DFT results

formula, symmetry, system, method, remark, result, measured
Ta4Nb3C7, R-3m, -, rMS-RPBEl, -, average DOS within approximately ±0.4 eV of the Fermi level 0.331 states/eV per atom, -
Cu1 In2 Pt9, P4/mmm, "neutral interstitial carbon atom (Cᵢ), 24-atom supercell, referenced to the pure elements", TM, -, ΔEf 1.4 eV, -
Au1 Co1 N1 Ni2, P4/mmm, -, PBEsol+DMFT, -, maximum dynamically screened moment of a d shell in the paramagnetic state 1.219 μ_B; largest equal-time local magnetic moment of any d shell 1.699 μ_B, -
Cu1 Rh3 Sc4, P4/mmm, -, r²SCAN, -, mean atomic volume 17 Å³/atom, -
B20 PtAl, P2₁3, "chromium incorporated on the aluminum sublattice (Cr_Al), site fraction 1/16", PBEsol+DMFT, -, maximum dynamically screened moment of a d shell in the paramagnetic state 3.737 μ_B; largest equal-time local magnetic moment of any d shell 3.925 μ_B, -
La2Pd2Sn, P4/mbm, "(100) surface, 3.9 Å film", HSE, -, electron work function 2.6 eV, -
C4 Ge3 Si7, P1, "neutral silicon vacancy (V_Si) (site 2 of 7), simulation box of 28 atoms", GGA-PBEsol, -, average DOS within approximately ±0.4 eV of the Fermi level 0.179 states/eV per atom, -
Cd3 Mg2 S5, Imm2, -, HSE, -, lattice parameter along the a axis 4.101 angstrom; b lattice parameter 20.48 angstrom; lattice parameter c 5.791 angstrom; theoretical density 3.729 g/cm^3; ⟨dNN⟩ 2.488 angstrom; separation of the closest pair of atoms 2.450 angstrom, -
Zr2Ni2Sb, P4/mbm, "(101) surface, 9.6 Å film", r²SCAN, -, ⟨dNN⟩ 2.513 angstrom; height difference between the highest and lowest nuclei in the film 8.540 angstrom; separation of the closest pair of atoms 2.377 angstrom, -
monoclinic AlNbO4, C2/m, "(001) surface, 6.2 Å film", r²SCAN, -, EA 3.0 eV, -
Au1 Ca2 Mg1, P4/mmm, "neutral calcium-on-magnesium antisite (Ca_Mg), simulation box of 32 atoms", GGA-PBEsol, -, average DOS within approximately ±0.4 eV of the Fermi level 0.705 states/eV per atom, -
Y6Si2SbTe3, P-1, "neutral Sb-on-Si antisite, 36-atom cell, from the pure elements", r²SCAN, -, ΔEf -0.9 eV, -
Sb1 Sc1 Se2 Te1, Cm, "two-dimensional (2D) nanosheet, N = 2 layers", rVV10, -, energy of cleavage 0.5 J m-2, -
zirconium(IV) oxide (ZrO₂), C2/m, "(0 1 0)-oriented surface, 10.4 Å slab", HISS+SOC, -, calculated lowest direct band-gap energy E_dir 5.662 eV, "bulk ZrO2 (monoclinic, P21/c): smallest direct gap = 5.3 eV (electron energy loss spectroscopy)"
Cu1 Gd3 O6, P1̄, "(1 1 0)-oriented surface, 5.9 Å slab", GGA-PBEsol, -, largest atomic spin magnetic moment 6.825 μ_B, -
Ag1 Au4 Sn1, C2/m, -, r²SCAN, -, average DOS within approximately ±0.4 eV of the Fermi level 0.260 states/eV per atom; mixing energy relative to Ag₅Sn and Au₅Sn in the C2/m structure -37.52 meV/atom, -
Cd6 S2 Se3 Te1, P31m, "neutral cadmium vacancy (V_Cd) (next to 2 S, 1 Se and 1 Te), simulation box of 36 atoms", r²SCAN, -, average nearest-neighbor outward relaxation at the defect site -0.093 angstrom; maximum host-atom displacement 0.249 angstrom, -
Nb3 Ni2, I4/mmm, "(1 1 0)-oriented surface, 6.8 Å slab", HSE, -, calculated E_gap 0.0 eV, -
As1 N2 P1 V4, P6̄m2, "carbon incorporated on the nitrogen sublattice (C_N), site fraction 1/8", r²SCAN, -, average DOS within approximately ±0.4 eV of the Fermi level 0.680 states/eV per atom, -
Ga5PAs3Sb, Cm, "(010) surface, 4.0 Å film", HSE, -, ⟨dNN⟩ 2.384 angstrom; height difference between the highest and lowest nuclei in the film 3.227 angstrom; separation of the closest pair of atoms 2.292 angstrom, -
C1 Ge1 Si5 Sn5, Cm, -, PET-OMat-S (machine-learned potential), -, ΔEf 0.3 eV/atom, -
Zr3TiS8, -, "neutral S vacancy (next to 3 Zr) in a sheet, 36-atom cell", HSE, doubtful, VBM depth below vacuum 5.8 eV, -
Cr1 Mn3 Ni2, Amm2, -, GGA-PBEsol, doubtful: the cell and its end members may not have kept one structure, mixing energy relative to CrNi₅ and CrMn₅ in the Amm2 structure -0.255 meV/atom, -
4H-stannic sulfide, -, "tellurium incorporated on the tin sublattice (Te_Sn), site fraction 1/18", BEEF-vdW, -, calculated max. energy gap near EF 1.077 eV; calculated electronic gap between occupied and empty levels 1.077 eV, "undoped SnS2 (4-layer polytype, P63mc): band gap = 2.22 eV (optical absorption)"
Li2RaSiS4, I-42m, "(100) surface, 9.9 Å film", HSE, -, VBM depth below vacuum 6.5 eV, -
Bi1 O1 Se1, I4/mmm, -, AM05, -, calculated max. energy gap near EF 0.292 eV; calculated electronic gap between occupied and empty levels 0.292 eV, -
Na1 O4 S1, P1̄, "(0 0 1)-oriented surface, 17.3 Å slab", SOGGA, -, EA 2.7 eV, -
Al2 In3 Sb5, I4̄m2, "(1 0 0)-oriented surface, 9.0 Å slab", r²SCAN, -, γ_surf 0.5 J m-2, -
Ge2 S1 Se3 Y6, P1̄, "neutral germanium vacancy (V_Ge), simulation box of 36 atoms", GGA-PBEsol, -, average DOS within approximately ±0.4 eV of the Fermi level 0.345 states/eV per atom, -
Fe2 Ga1 Mn1 Ni4, Amm2, -, rev-vdW-DF2, doubtful: it includes the strain energy of another functional's geometry, ΔEf -0.1 eV/atom, -
Ba2 H6 Mg1, P3̄m1, -, PET-OMAD-S+D3(BJ) (machine-learned potential), -, ΔEf -0.6 eV/atom, -
Pb2 S3 Se1 Sn2, P4mm, "(1 1 0)-oriented surface, 14.7 Å slab", GGA-PBEsol, -, VBM depth below vacuum 4.0 eV, -